DFT results

compound, space group, case, theory, remark, result, experiment
AgCu7, #65, -, DFT (r2SCAN), -, lattice constant a 5.210 Å; lattice constant b 10.35 Å; lattice constant c 3.619 Å, -
GaN, P42/mnm, "neutral Cu interstitial, 32-atom cell, Ga-rich", SOGGA11, doubtful: it includes the strain energy of another functional's geometry, defect formation energy 4.20 eV, -
V3P, #223, "neutral vanadium vacancy, 32-atom cell", r²SCAN-L, "doubtful: the average over energy may be far from the value at the Fermi level itself, and can even change the other way", density of states within about 0.4 eV of the Fermi level 0.735 states/eV per atom, -
ordered In0.5Al0.5P0.5Sb0.5, #17, -, DFT (r2SCAN), -, lattice constant a 6.024 Å; lattice constant b 6.029 Å; lattice constant c 6.006 Å, -
Ca8MgZn5, Amm2, -, DFT (r2SCAN), -, volume 28.5 Å³/atom, -
NbCoAs, Pnma, "(010) surface, 3.7 Å film", hybrid DFT (HSE06), doubtful: it includes the strain energy of another functional's geometry, surface energy 1.95 J/m2, -
VCrIrSi, #216, -, DFT (r2SCAN), -, density of states within about 0.2 eV of the Fermi level 0.314 states/eV per atom; mean Fermi velocity 2.402 10⁵ m/s, -
ordered Cs1.5Li1.5As, #166, "neutral lithium vacancy, 32-atom cell", vdW-DF-cx, -, net spin moment of the cell 1 μB; largest spin moment on one atom 0.363 μB, -
(010) ZrNb2C3 surface, #71, 6.8 Å film, v2-sregTM, -, work function 3.40 eV, -
La4MnOS6, #186, "substitutional nitrogen on the oxygen site, 1 in 4", DFT (LDA), not the ground state; doubtful: it includes the strain energy of another functional's geometry, substitution energy 4.54 eV, -
Cu8Al15NiO32, #166, -, r²SCAN+rVV10, -, density of states within about 0.4 eV of the Fermi level 0.247 states/eV per atom; spin polarisation near the Fermi level -97.64 %; largest spin moment on one atom 0.684 μB, -
(110) Hf2Nb3TiC6 surface, #12, 9.0 Å film, DFT (r2SCAN), -, work function 3.36 eV, -
(110) TaFeRhZn surface, #216, 10.6 Å film, rMS-RPBEl, -, work function 4.61 eV, -
La6Co2N, C2/m, "(010) surface, 7.7 Å film", WC, -, work function 1.42 eV, -
Mg9Si5, #176, "substitutional bismuth on the magnesium site (11-fold site), 1 in 18", DFT (LDA), doubtful: it includes the strain energy of another functional's geometry, substitution energy 1.22 eV, -
Sc3In2GaN6, P-3m1, "neutral N vacancy (next to 6 Sc), 36-atom cell", DFT (r2SCAN), -, mean outward shift of the defect site's first shell of neighbours 0.092 Å; largest shift of a host atom 0.094 Å, -
TaNb2N3, #164, "substitutional bismuth on the niobium site (site 1 of 2), 1 in 16", DFT-PBEsol, -, substitution energy 6.59 eV, -
CrSb3S8, #166, "nanosheet, 1 layer", rVV10, -, cleavage energy 0.36 J/m2, -
orthorhombic perovskite lanthanum gallate, -, -, r²SCAN+rVV10, -, computed widest gap near the Fermi level 4.470 eV; computed gap between filled and empty levels 4.470 eV, band gap 4.4 eV
In4Ga4SSe7, P1, "neutral S-on-Se antisite (site 1 of 7), 32-atom cell", r²SCAN+D3(BJ), -, mean outward shift of the defect site's first shell of neighbours -0.041 Å; largest shift of a host atom 0.056 Å, -
Ca2MgS3, #71, -, PET-OMat-S+D3(BJ) (machine-learned potential), -, lowest optical phonon at the zone centre (negative if imaginary) 111.4 cm⁻¹, -
Zr2Ir3PtSi4, C222, "Hf substituting for Zr, 1 in 6", r²SCAN-L, -, density of states within about 0.4 eV of the Fermi level 0.390 states/eV per atom, -
TiNbMoZn, P4mm, "(110) surface, 9.2 Å film", DFT-PBEsol, -, density of states within about 0.2 eV of the Fermi level 0.925 states/eV per atom, -
Y6P2As3Sb, C2/m, -, hybrid DFT (HSE06), -, computed band gap 0.00 eV, -
HfZr5N5, #2, "substitutional tin on the zirconium site (site 3 of 3), 1 in 15", r²SCAN+SOC, doubtful: it includes the strain energy of another functional's geometry, substitution energy 5.48 eV, -
(100) Zr2Al3 surface, #43, 7.2 Å film, DFT-PBEsol, -, surface energy 1.93 J/m2, -
Ta2Nb9, #12, "neutral niobium vacancy (site 4 of 5), 33-atom cell", DFT-PBEsol, -, density of states within about 0.4 eV of the Fermi level 1.317 states/eV per atom, -
MgRuGa, -, "thin film exposing the (110) face, about 14 Å thick", hybrid DFT (HSE06), -, work function 4.18 eV, -
Sc2Rh3Ga, P-3m1, -, DFT (r2SCAN), -, lattice constant a 4.430 Å; lattice constant c 10.85 Å, -
(11-20) Ta4C2N surface, #166, 6.2 Å film, DFT-PBEsol, -, work function 3.85 eV, -
Mo2STe3, P3m1, "neutral Te vacancy (site 3 of 3), 24-atom cell", MN15, "doubtful: the step to a band edge, which was taken from another method's bands, may not hold here", computed widest gap near the Fermi level 2.140 eV; computed gap between filled and empty levels 2.140 eV, -
ordered CdS0.25Te0.75, #160, -, DFT (r2SCAN), -, computed widest gap near the Fermi level 0.670 eV; computed gap between filled and empty levels 0.670 eV, -